PBE run on W5SiB2 (I4/mcm) finished: bulk modulus = 303 GPa
r²SCAN+rVV10 run on lithium metavanadate (P21/m) finished: bulk modulus = 60 GPa
PBE run on HfSiO4 (I41/amd) finished: bulk modulus = 213 GPa
r²SCAN run on NiAs-type nickel bismuthide finished: bulk modulus = 102 GPa
r²SCAN run on EuRhPd (Imma) finished: bulk modulus = 118 GPa
r²SCAN run on GdIrSi (Pnma) finished: bulk modulus = 141 GPa
r²SCAN+rVV10 run on RbZnAs (P63/mmc) finished: bulk modulus = 37 GPa
r²SCAN run on YScS3 (Pnma) finished: bulk modulus = 81 GPa
r²SCAN run on BeSiAsP (Cc) finished: bulk modulus = 92 GPa
r²SCAN+rVV10 run on β-SeO2 (Pmc21) finished: bulk modulus = 31 GPa
r²SCAN+rVV10 run on K2PtZn (P-3m1) finished: bulk modulus = 26 GPa
r²SCAN+rVV10 run on Tl2HgTiTe4 (I-42m) finished: bulk modulus = 28 GPa
r²SCAN run on Be2TiO4 (R-3) finished: bulk modulus = 155 GPa
PBE run on sodium hydroxide (P4122) finished: bulk modulus = 25 GPa
PBE run on TbMg2 (P63/mmc) finished: bulk modulus = 42 GPa
r²SCAN+rVV10 run on K2PdBi2 (Cmcm) finished: bulk modulus = 20 GPa
r²SCAN run on YNi2Si (P63/mmc) finished: bulk modulus = 122 GPa
PBE run on V5B2P (I4/mcm) finished: bulk modulus = 240 GPa
r²SCAN run on zirconium carbosulfide MAX phase finished: bulk modulus = 173 GPa; vs experimental value: bulk modulus = 186 GPa (powder, 295 K, synchrotron XRD in a diamond anvil cell to 46 GPa)
r²SCAN+rVV10 run on BaPb6Ti7O21 (P4mm) finished: bulk modulus = 105 GPa
r²SCAN run on Ta2CN (P4/mmm) finished: bulk modulus = 347 GPa
r²SCAN run on Li4Pd2PbSi (P-4m2) finished: bulk modulus = 72 GPa
r²SCAN run on ZnCrF6 (R-3) finished: bulk modulus = 32 GPa
r²SCAN run on TiPdGe (P-62m) finished: bulk modulus = 163 GPa
PBE run on low-temperature LaIr2Si2 finished: bulk modulus = 148 GPa
r²SCAN run on LaIrPH (P4/nmm) finished: bulk modulus = 114 GPa
r²SCAN run on Be6B2O9 (C2) finished: bulk modulus = 217 GPa
r²SCAN+U run on CeCu3Co4O12 (Im-3) finished: bulk modulus = 225 GPa
r²SCAN+U run on layered lithium cobalt oxide finished: bulk modulus = 164 GPa; vs experimental value: bulk modulus = 141 GPa (layered rhombohedral (O3), powder, 300 K, high-pressure synchrotron XRD)
r²SCAN run on LaGdAu (Pnma) finished: bulk modulus = 55 GPa
r²SCAN+rVV10 run on TlCr2SbO6 (R-3) finished: bulk modulus = 72 GPa
r²SCAN+rVV10 run on CsMgBi (P4/nmm) finished: bulk modulus = 20 GPa